Formula  Space group  Case  Theory  Remark  Result  experiment
MoRu  R-3m, no. 166  -  rSCAN  -  theoretical band gap 0.00 eV  Mo0.5Ru0.5 (alloy): band gap 0 eV (a metal, no gap)
Co₃IrNi₂  P2/m, no. 10  -  r²SCAN  -  volume 11.5 Å³ per atom  -
CrReO6  P4/mmm  -  WC  -  density of states within about 0.2 eV of the Fermi level 0.289 states/eV per atom  -
Au₆InSn  Fmmm, no. 69  -  PBEsol  -  volume 18.7 Å³ per atom  -
Co₂PdFe₉  P4/mmm, no. 123  -  vdW-DF2  -  density of states within about 0.4 eV of the Fermi level 0.954 states/eV per atom; spin polarisation near the Fermi level -18.45 %; largest spin moment on one atom 2.553 μB  -
AgAuCdO₂  C2/c, no. 15  -  B1WC  -  theoretical smallest direct gap 1.034 eV  -
Ni₂CuSn  P4/mmm, no. 123  fixed Pd₂CuSn cell  r2SCAN+rVV10  -  net moment 0.00 μB per atom  -
Sn₂Ge₃Te₅  R-3m, no. 166  -  r²SCAN  -  energy of formation -0.10 eV per atom  -
fct CoPt  -  uniaxial [001] strain of +1%, laterally clamped  PET-OMat-S (machine-learned potential)  -  energy relative to the unstrained cell 0.975 meV/atom; uniaxial stress, positive in tension 2.375 GPa  -
GeBi2Sb2Te7  P-3m1  -  HSE06  doubtful: it includes the strain energy of another functional's geometry  energy of formation -0.16 eV per atom  -
TaTiV₂Pd₁₂  I4/mmm, no. 139  -  LDA  -  density of states within about 0.4 eV of the Fermi level 0.778 states/eV per atom; largest spin moment on one atom 1.546 μB  -
SrMgAl₄  F-43m, no. 216  -  HSE06  -  density of states within about 0.2 eV of the Fermi level 0.434 states/eV per atom  -
Pb₂ZrO₄  I4/mmm, no. 139  -  MS1  doubtful  hole mass (harmonic mean over directions) 0.540 m_e  -
Ba₃As₂S₈  P-3m1, no. 164  under biaxial strain of -0.75% in the (0001) plane  HSE06  -  onset of strong absorption (10 per μm) 3.970 eV; reflectance at 589 nm 16.58 %; refractive index at 589 nm 2.374; extinction coefficient at 589 nm 0.000; refractive index at 193 nm 2.911; extinction coefficient at 193 nm 1.274  -
MgHf₂Ni₄Al  P312, no. 149  -  GAM  -  density of states within about 0.4 eV of the Fermi level 0.672 states/eV per atom  -
W₃MoO₁₂  I4mm, no. 107  -  GW (G₀W₀@r2SCAN)  -  theoretical band gap 1.14 eV  -
Li2MoF6  P312  -1.5% biaxial strain in the (0001) plane  HSE06  -  largest spin moment on one atom 1.724 μB  -
wurtzite-derived Zn₂PN₃  -  under biaxial strain of +2% in the (001) plane  PET-OMAD-S (machine-learned potential)  -  volume 10.7 Å³ per atom  -
hemusite (Cu₆SnMoS₈)  -  -  SG4  -  theoretical smallest direct gap 0.626 eV  -
PuCo₂  Fd-3m, no. 227  -  r²SCAN  doubtful  volume 14.6 Å³ per atom  volume 14.55 Å³/atom (diffraction)
C₄N₅S₃  P-1, no. 2  under 4.5 GPa  HSE06+D3(BJ)  -  theoretical band gap 0.00 eV  -
LiMgFeO₃  Imm2, no. 44  [001] axis strained uniaxially by +0.75%  rigid-ion Morse (force field)  -  volume 8.8 Å³ per atom  -
Na₂VS₂F  C2/m, no. 12  -  optPBE-vdW  -  net moment 0.00 μB per atom  -
KNa₂VSe₄  I-42m, no. 121  -  r²SCAN  -  volume 29.3 Å³ per atom  -
Sc₅AlTe₄  I4/m, no. 87  under 0.5 GPa  HSE06  -  theoretical band gap 0.00 eV  -
VPd₆In  P4/mmm, no. 123  under 2.5 GPa  r2SCAN+D3(BJ)  -  volume 14.8 Å³ per atom  -
Y₅AgSe₈  I-4, no. 82  shear strain of +1.12% between the [001] and [100] directions  PBEsol  -  median energy of the optical transitions 3.980 eV; energy relative to the unstrained cell 0.261 meV/atom; shear stress 0.334 GPa  -
Ge₃Si  P2₁/m, no. 11  under biaxial strain of -2% in the (001) plane  PBEsol  without LO-TO splitting  top optical phonon 482 cm⁻¹  -
K₂MnGeF₆  R-3, no. 148  -  PET-OMat-S (machine-learned potential)  -  lowest optical phonon at the zone centre (negative if imaginary) -29.27 cm⁻¹  -
Ta₂WVTe₈  P3m1, no. 156  -  r2SCAN+rVV10  doubtful  density of states within about 0.4 eV of the Fermi level 0.457 states/eV per atom; spin polarisation near the Fermi level 8.97 %  -
Ta₈Pt  I4/mmm, no. 139  -  EAM (force field)  without LO-TO splitting  top optical phonon 152 cm⁻¹  -
Sc4RuPd2Zn  R-3m  -  LDA  doubtful: it includes the strain energy of another functional's geometry  energy of formation -0.70 eV per atom  -